First-principles data

BaSrFeBiO₆ [F-43m, #216] (uniaxial [110] strain of +1%, laterally clamped) was studied in DFT (PBEsol) (remark: not the ground state), where its net magnetic moment μ equals 0.30 μ_B/atom. A two-dimensional crystal of MoSSe was studied in HSEsol (remark: doubtful), where its electron affinity χ equals 4.41 eV. Within EAM (force field), Cu3Au-type PdCu₃ is found to have a min. optical phonon freq. at Γ (imag. as negative) of 140.0 cm^-1. Cd₄SSe₃ [Cm, #8] (uniaxial [010] strain of +3%, laterally clamped) was studied in MACE-MPA-0 (machine-learned potential), where its E_strain equals 4.754 meV/atom and its uniaxial stress (+ tensile, − compressive) equals 1.712 GPa. Lu₃Pt₂PdBi₃ [Imm2, #44] was studied in PET-OMat-S (machine-learned potential), where its formation energy per atom equals -0.94 eV/atom. Within PET-OMAD-S (machine-learned potential), CdZn₂Te₃ [P3m1, #156] is found to have an arithmetic mean of the Voigt and Reuss shear moduli of 19.39 GPa, a Young's modulus (Voigt–Reuss–Hill average) of 50.84 GPa, an elastic stiffness constant C11 of 74.05 GPa, an elastic stiffness constant C12 of 30.78 GPa, an elastic stiffness constant C13 of 27.83 GPa and an elastic stiffness constant C33 of 82.58 GPa. Within MACE-MPA-0 (machine-learned potential), Pb₂SSe [P4/mmm, #123] (uniaxial strain ∥ [001]: -1%) (remark: without LO-TO splitting) is found to have a highest phonon wavenumber at q = 0 (without LO–TO splitting) of 97 cm^-1. NiCo₂B [Pnma, #62] ((001)-plane biaxial strain: +0.75%) was studied in optB88-vdW, where its net magnetic moment μ equals 0.58 μ_B/atom. Li₃ScAs₂Mo₂O₁₄ [P-1, #2] was studied in r²SCAN0, where its calculated smallest direct gap equals 5.456 eV. Within DFT (r2SCAN), hcp Pd [P63/mmc] (-2% biaxial strain in the (10-10) plane) is found to have a cell volume per atom of 14.9 Å³ per atom. In the lab, unstrained Pd (Fm-3m) shows a volume of 14.71 Å³/atom (diffraction). Within DFT (PBE), Hf₄Zr₂SiGeO₁₆ [P-4m2, #115] is found to have a m_h* (harmonic average over directions) of 3.217 m_e. WGeSn [C2/m, #12] was studied in DFT (PBEsol), where its formation energy per atom equals 0.19 eV/atom. In2GaAlS6 [P-6m2] was studied in SevenNet-0 (machine-learned potential), where its compression modulus equals 72 GPa. chromium(III) fluoride (CrF₃) [R-3c, #167] (in the ferromagnetic phase) was studied in hybrid DFT (HSE06), where its net magnetic moment μ equals 0.75 μ_B/atom. RuCoPtCu [P4mm, #99] was studied in DFT (PBEsol), where its cell volume per atom equals 12.5 Å³ per atom. Ag₆Cl₅I [Cmmm, #65] (constrained to the Na₆Cl₅I lattice) was studied in DFT (PBEsol), where its mean nearest-neighbor separation equals 2.773 Å and its Ag-site bond length averaged over the 6 nearest neighbours equals 2.889 Å. rocksalt germanium carbide [Fm-3m, #225] was studied in GFN1-xTB (tight binding), where its cell volume per atom equals 10.6 Å³ per atom. Within PET-MAD-S 1.6+D3(BJ) (machine-learned potential), ScSbSe₂Te [R3m, #160] is found to have a formation energy per atom of -1.06 eV/atom. Ti₃Mn₃InAs [Amm2, #38] was studied in DFT (PBEsol) (remark: doubtful), where its cell parameter a equals 4.354 Å, its cell length b equals 6.220 Å, its c-axis lattice parameter equals 8.534 Å, its ρ equals 7.158 g/cm^3 and its mean nearest-neighbor separation equals 2.515 Å. Within DFT (PBEsol), In3Al4P3As4 [R3m] is found to have an electron band mass of 0.08 m_e. Within r²SCAN+D3(BJ), TiSnTaS₆ [P3m1, #156] ((0001)-plane biaxial strain: +2%) is found to have a density of states N(E) averaged over approximately E_F ± 0.2 eV of 0.322 states/eV per atom, an E_strain of 9.110 meV/atom and an avg. in-plane stress (+ = tension) of 3.539 GPa. SnGeO₂ [Cm, #8] was studied in DFT-LDA, where its calculated smallest direct gap equals 1.744 eV. HfTa4C5 [Immm] was studied in MACE-MPA-0 (machine-learned potential), where its arithmetic mean of the Voigt and Reuss shear moduli equals 224.8 GPa, its Young's modulus (Voigt–Reuss–Hill average) equals 558.8 GPa, its VRH Poisson's ratio equals 0.243, its aggregate compressional wave velocity V_P equals 6.864 km/s, its polycrystalline transverse sound velocity equals 4.002 km/s and its Θ_D (elastic) equals 587.5 K. Measurements on HfTa4C5 (Fm-3m) find a Young's modulus of 459 GPa (ceramic, hot-pressed, 6.6% porosity). Within DFT (r2SCAN), TiO2 [Fd-3m] is found to have a calculated E_g of 2.19 eV. When TiO2 (phase not stated) is measured, the band gap is 3.03 eV (0 K). zinc-blende SiGe [F-43m] (+3.38% shear strain between [110] and [001]) was studied in DFT (PBEsol), where its mean nearest-neighbor separation equals 2.381 Å, its minimum first-shell distance around Si equals 2.381 Å and its longest Si bond length in the first coordination shell equals 2.417 Å. In₂GaAlAs₄ [Cm, #8] was studied in GW (G0W0@PBEsol), where its calculated smallest direct gap equals 0.873 eV. WReS₆ [P4/m, #83] was studied in r²SCAN+rVV10, where its density of states N(E) averaged over approximately E_F ± 0.2 eV equals 0.334 states/eV per atom. Ba₂SnRuO₆ [C2/m, #12] was studied in MACE-MPA-0 (machine-learned potential), where its arithmetic mean of the Voigt and Reuss shear moduli equals 56.08 GPa, its Young's modulus (Voigt–Reuss–Hill average) equals 145.2 GPa, its VRH Poisson's ratio equals 0.294, its aggregate compressional wave velocity V_P equals 5.349 km/s, its polycrystalline transverse sound velocity equals 2.886 km/s and its Θ_D (elastic) equals 392.8 K. monoclinic Li₂MnO₃ was studied in hybrid DFT (HSE06), where its calculated E_g equals 4.21 eV. In the lab, it shows an optical gap of 2.03 eV (roughly, at an unstated temperature, from the optical absorption edge). Zn₄SSeTe₂ [Pm, #6] was studied in DFT (PBE), where its Zn-site bond length averaged over the 4 nearest neighbours equals 2.557 Å. Within SevenNet-l3i5 (machine-learned potential), cubic CsO₄Cl ((111)-plane biaxial strain: +3.6%) (remark: without LO-TO splitting) is found to have a highest phonon wavenumber at q = 0 (without LO–TO splitting) of 1008 cm^-1. lithium manganese phosphate (LiMnPO₄) [P-42c, #112] was studied in LAK (remark: doubtful: it includes the strain energy of another functional's geometry), where its energy relative to the I-4 ordering equals 5.924 meV/atom.